According to GGA-PBE, the nickel manganese fluoride NiMnF4 [Cmmm] has a calculated density of 4.23 g/cm³, an energy relative to the most stable decomposition products of 32 meV per atom and an E_coh of 4.24 eV/atom.
At the r²SCAN level, RbGdPt4 intermetallic [F-43m] shows a volume of 19.5 Å^3/atom.
At the a test of r2SCAN's magnetic order (no splitting calculated) level, Na2Cu2Si4O11 [P-1] shows a HSE06-calculated average altermagnetic (AM) splitting of opposite-spin bands of 0.000 eV.
According to r²SCAN, Li6TlNbO6 [R-3m] has a formation enthalpy of -2.19 eV/atom.
As measured, Li2O2 (P63/mmc) has a formation enthalpy of -634.3 kJ/mol (298.15 K). As measured, LiO (P63/mmc) has a volume of 8.47 Å³/atom (diffraction). According to a learned potential, on a structure that the potential relaxed and DFT didn't, LiO (dilithium peroxide) [P21/c] has a MLIP-relaxed volume (no DFT relaxation) of 8.65 Å^3/atom, a ΔEf with both energy and relaxation from an ML potential instead of DFT of -1.612 eV/atom and a MLIP energy above competing phases (MLIP-relaxed structure, no DFT relaxation) of 32 meV per atom.
At the r2SCANh level, the lithium strontium titanium oxide Li2SrTiO4 [I-42m] shows a calculated E_gap of 6.24 eV.
At the r2SCAN+rVV10 level, K3Tl2Bi3 [Cmcm] shows a volume of 36.1 Å^3/atom.
At the GGA-PBEsol level, Rh2Pd intermetallic [P-3m1] shows a calculated density of 12.49 g/cm³ and a DOS at the Fermi level of 1.57 per eV per atom.
At the r²SCAN level, Pd5Tl2Bi intermetallic [P4/mmm] shows a calculated density of 13.09 g/cm³, an energy relative to the most stable decomposition products of 131 meV per atom, an E_coh of 3.51 eV/atom and a DOS at the Fermi level of 0.64 per eV per atom.
According to r2SCAN+D4, BiAl2I7 [P21/m] has a volume of 42.8 Å^3/atom.
According to r2SCAN+rVV10, the bismuth palladium oxide Bi2PdO4 [I4mm] has a formation enthalpy of -0.97 eV/atom.
At the LAK level, LiBaP [P-6m2] shows a formation enthalpy of -1.02 eV/atom.